B2 ScZn (Pm-3m): theory against experiment

Formation energy
- calculated, the RPA on formation and cohesion (on PBEsol's orbitals): -0.4 eV/atom
- calculated, SevenNet-l3i5 (machine-learned potential): -0.389 eV/atom
- calculated, RPA@r2SCAN: -0.376 eV/atom
- calculated, r2SCAN+SOC: -0.425 eV/atom
- calculated, MACE-MPA-0 (machine-learned potential): -0.379 eV/atom
- calculated, LDA+SOC: -0.399 eV/atom
- calculated, r2SCAN+rVV10: -0.409 eV/atom
- calculated, r2SCAN+D3(BJ)-ATM: -0.431 eV/atom
- calculated, DFT (PBE): -0.381 eV/atom
- calculated, DFT (PBEsol): -0.385 eV/atom
- calculated, r2SCAN meta-GGA: -0.407 eV/atom
- experiment: -83 kJ/mol, or -0.4301 eV/atom (formation enthalpy, 298 K, high-temperature direct synthesis calorimetry)

Volume
- calculated, MS0: 18.69 Å³/atom
- calculated, HSE06 hybrid DFT: 18.87 Å³/atom
- calculated, CHGNet 0.3.0 (machine-learned potential): 18.73 Å³/atom
- calculated, PET-OMAD-S (machine-learned potential): 17.97 Å³/atom
- calculated, r2SCAN+SOC: 18.46 Å³/atom
- calculated, LDA+U: 17.34 Å³/atom
- calculated, rev-vdW-DF2: 18.51 Å³/atom
- calculated, DFT (PBE): 18.82 Å³/atom
- calculated, DFT-LDA: 17.23 Å³/atom
- calculated, r2SCAN+D3(BJ)-ATM: 18.21 Å³/atom
- calculated, HISS: 18.75 Å³/atom
- calculated, MACE-MPA-0 (machine-learned potential): 18.68 Å³/atom
- calculated, DFT (PBEsol): 18 Å³/atom
- calculated, r2SCAN meta-GGA: 18.47 Å³/atom
- experiment: 18.80 Å³/atom (diffraction)

Lattice constant a
- calculated, r2SCAN meta-GGA: 3.331 Å
- calculated, DFT (PBE): 3.354 Å
- calculated, DFT (PBEsol): 3.303 Å
- experiment: 3.35 Å (diffraction)